DFT results

When LaHfNi (P4/nmm) is calculated with r2SCAN, the density is 9.146 g/cm³, the mean distance to the nearest neighbour is 2.645 Å, the lattice constant a is 4.568 Å, the lattice constant c is 6.545 Å and the mean distance from the La site to its first shell of neighbours is 2.750 Å.

When NbHf2TiC4 (Pmm2, #25) is calculated with PBEsol, the elastic Debye temperature is 651.2 K.

We ran TM on Hf2CB (I4_1/amd, #141) and found that its formation energy is -0.8 eV/atom.

We ran HSE06 on SnIn (P4/mmm, #123) (uniaxial strain ∥ [100]: +2%) (remark: doubtful: the k-mesh, or the interpolation on it, may be too coarse; without LO-TO splitting) and found that its highest zone-center phonon frequency is 78 cm-1.

We ran GFN1-xTB (tight binding) on In2GaP2As (I-4m2) (-1.5% biaxial strain in the (001) plane) and found that its energy relative to the unstrained cell is 2.805 meV/atom and its mean in-plane stress, positive in tension is -1.204 GPa.

We ran r2SCAN on AlN (P4_2/mnm, #136) (under uniaxial strain of +3% in the [110] direction, other dimensions fixed) and found that its calculated smallest direct gap is 4.330 eV. Experimentally, AlN (F-43m) has a smallest direct gap of 5.93 eV (film, spectroscopic ellipsometry).

We ran PET-OMat-S (machine-learned potential) on ZnCd6Se7 (R3m, #160) (remark: without LO-TO splitting) and found that its highest zone-center phonon frequency is 208 cm-1.

We ran SCAN0 on AlCsH4 (F-43m, #216) and found that its calculated band gap is 6.6 eV.